Q: What does PBE+D3(BJ) give for SnSi₃CGe₃ (#8) ((100) in-plane biaxial strain of +1.5%, no out-of-plane cell relaxation)?
A: The calculated band gap is 0.0 eV.

Q: What does SevenNet-l3i5 (machine-learned potential) give for SrHF (#216)?
A: The mean atomic volume is 16 Å3/atom.

Q: What does LAK give for HfTiGe2 (Pmma) (-1.5% biaxial strain in the (001) plane)?
A: The density of states within about 0.2 eV of the Fermi energy is 0.413 states/eV per atom.

Q: What does DFT-PBEsol give for InScO₃ (#194) (constrained to the InGaO₃ lattice)?
A: The wavenumber of the lowest-lying optical phonon at the Brillouin zone centre (negative if imaginary) is 68.05 cm⁻¹, the relative permittivity ε_r (electronic contribution, averaged over directions) is 4.524, the static refractive index n(0) averaged over directions is 2.127 and the refractive index difference n_e − n_o is -0.012.

Q: What does DFT-PBEsol give for CuPt-ordered In₀.₅Ga₀.₅As (+4.5% (0001) biaxial strain)?
A: The wavenumber of the lowest-lying optical phonon at the Brillouin zone centre (negative if imaginary) is 48.06 cm⁻¹.

Q: What does DFT-PBEsol give for TaNbN (#129)?
A: The incompressibility is 276 GPa.

Task: estimate the PET-OMAD-S (machine-learned potential) result for gray tin (Sn).
Answer: isotropic shear modulus μ (Hill approximation) 18.46 GPa, Young's modulus (Voigt–Reuss–Hill average) 48.26 GPa, c11 57.73 GPa, c12 33.78 GPa, c44 24.67 GPa and Poisson's ratio (Voigt–Reuss–Hill average) 0.307
Measurements on it find a C11 of 69 GPa (inelastic neutron scattering), a C12 of 29 GPa (diamond) and a C44 of 36.2 GPa (inelastic neutron scattering). Measurements on Sn (I41/amd) find a Poisson's ratio of 0.36. Measurements on Sn (tetragonal, I41/amd) find a Young's modulus of 54.3 GPa (polycrystal). Measurements on Sn (β, I41/amd) find a shear modulus of 18 GPa.

Q: What does PBE+D3(BJ) give for Sb2SSe2 (P3m1) (at 3 GPa)?
A: The mean atomic volume is 24 Å3/atom.

Q: What does DFT-PBE give for Li2VNbO6 (R-3) (remark: without LO-TO splitting)?
A: The highest optical phonon frequency at Γ is 839 cm⁻¹.

Q: What does GW (G0W0 from PBE) give for AgAlS₂ (#156) (uniaxial ε_[11̄00] = +2%, ε_⊥ = 0)?
A: The calculated band gap is 2.8 eV.
Measurements on unstrained AgAlS2 (I-42d) find a band gap of 3.13 eV (single crystal, room-temperature gap).

Q: What does DFT-PBEsol give for ordered In₀.₅Ga₀.₅P₀.₅As₀.₅ (#156) (+2.4% (0001) biaxial strain) (remark: without LO-TO splitting)?
A: The highest optical phonon frequency at Γ is 310 cm⁻¹.

Q: What does MACE-MPA-0 (machine-learned potential) give for Hf4CoIr3Sb4 (P-43m) (+3% uniaxial strain along [111], other dimensions held)?
A: The E_strain is 13.81 meV/atom and the σ (uniaxial, tension positive) is 7.071 GPa.

Task: estimate the PBE0 result for CsRbGe2Cl6 (Pm).
Answer: calculated E_g (direct) 5.430 eV

Q: What does HSE06@PBE give for Na₃AlCSe (#46) (-2% (001) biaxial strain)?
A: The calculated E_g (direct) is 1.743 eV.

Q: What does DFT-PBEsol give for MgZnSiO4 (Imma) (-1.2% uniaxial strain along [001])?
A: The E_strain is 1.033 meV/atom and the σ (uniaxial, tension positive) is -2.725 GPa.

Task: estimate the HSE06@PBE result for ordered Ba₀.₇₅Ca₀.₂₅F₂ (#221).
Answer: calculated band gap 8.0 eV

Q: What does PBE+U give for Mg₂CoBiO₆ (#63)?
A: The a is 8.056 Å, the unit cell dimension b is 11.75 Å and the cell parameter along the c axis is 5.583 Å.

Task: estimate the SevenNet-l3i5 (machine-learned potential) result for BaVS3 (P63/mmc) (+3% shear strain between [0001] and [1-100]).
Answer: E_strain 0.047 meV/atom and σ_shear 0.031 GPa

Task: estimate the MACE-MPA-0 (machine-learned potential) result for BeCuO₂ (#122).
Answer: mean atomic volume 9 Å3/atom

Task: estimate the DFT-PBEsol result for Cd₃Be₃SSe₅ (#156) (-1.5% (0001) biaxial strain).
Answer: calculated E_g (direct) 0.690 eV

Task: estimate the DFT (LDA) result for ordered Zr₀.₅Ti₀.₅S₂ (#164) ((0001) in-plane biaxial strain of +2.4%, no out-of-plane cell relaxation) (remark: doubtful: the gap is so narrow that the bands may be crossed or inverted).
Answer: calculated band gap 0.1 eV

Task: estimate the PET-OMAD-S (machine-learned potential) result for ordered Cd₀.₂Zn₀.₈S (#119).
Answer: incompressibility 72 GPa

Task: estimate the optB88-vdW result for ordered SnS₁.₅Se₀.₅ (#44).
Answer: calculated band gap 0.6 eV

Q: What does DFT-PBE give for L12 LaTl₃?
A: The mean atomic volume is 29 Å3/atom.

Q: What does WC give for a sheet of HfZrNbSe6 (-0.75% biaxial strain in its plane)?
A: The work function is 5.2 eV.

Q: What does GFN1-xTB (tight binding) give for ordered Ge₀.₅Si₂.₅N₄ (#6)?
A: The electron band mass is 0.88 m_0.

Task: estimate the PET-OMAD-S+D3(BJ) (machine-learned potential) result for ordered ZnS₀.₅Se₀.₅ (#160).
Answer: mean atomic volume 20 Å3/atom

Q: What does DFT (r2SCAN) give for ordered ScIn₀.₅Al₀.₅O₃ (#146)?
A: The mean atomic volume is 11 Å3/atom.

Task: estimate the DFT-PBEsol result for wurtzite AlN (P63mc).
Answer: calculated band gap 4.1 eV
In experiments on AlN (P63mc), the band gap is 6.2 eV (2H, direct).

Q: What does DFT (LDA) give for Al₃Bi₃N₈ (#174) (at 15 gigapascals)?
A: The mean atomic volume is 13 Å3/atom.

Q: What does MACE-MPA-0 (machine-learned potential) give for Cd₃MgZn₂O₆ (#157)?
A: The mean atomic volume is 15 Å3/atom.

Task: estimate the DFT-PBE result for BC₂N (#17) (remark: without LO-TO splitting).
Answer: highest optical phonon frequency at Γ 1225 cm⁻¹